Compound, Symmetry, Functional, Remark, Average volume per atom [Å³ per atom], lab value
BaBePH, P3m1, rVV10+SOC, -, 17.6, -
monoclinic Ba2 Br2 Hg1 O2, #12, DFT (r2SCAN), -, 26.6, -
Sr3Al2SnO9, P-3m1, DFT (PBEsol), -, 11.7, -
monoclinic Cs1 O2 Tl1, #12, DFT (PBEsol), -, 18.0, -
orthorhombic Ga1 Ir1 Sc1, #62, PET-OMat-S (machine-learned potential), -, 17.3, -
hexagonal Br3 Ce1, #176, DFT (r2SCAN), doubtful: the cell isn't fully relaxed, 31.2, -
MgTe, F-43m, SevenNet-l3i5+D3(BJ) (machine-learned potential), -, 33.0, MgTe (P63mc): volume = 33.00 Å³/atom (diffraction)
cubic C1 Lu8 N1 O6, #225, DFT (PBEsol), -, 12.8, -
tetragonal Ca1 Co4 N4 Sr1, #97, PET-OMat-S (machine-learned potential), -, 14.9, -
tetragonal Ca1 La4 Zn5, #123, DFT (r2SCAN), -, 26.2, -
In2FeRuGa2, Amm2, PET-OMat-S (machine-learned potential), -, 17.1, -
trigonal Br2 Hg1, #164, rev-vdW-DF2, -, 29.8, Br2 Hg1 (Cmc21): volume = 32.73 Å³/atom (diffraction)
orthorhombic In5 Mn1 Rh6, #65, DFT (PBEsol), -, 15.8, -
orthorhombic Ga1 In3 P2 Sb2, #38, PET-MAD-S 1.6+D3(BJ) (machine-learned potential), -, 28.2, -
tetragonal B1 Ga1 Zr4, #124, DFT (LDA), -, 17.3, -
tetragonal Co4 Mn2 Ta1 V1, #123, MACE-MPA-0 (machine-learned potential), -, 12.5, -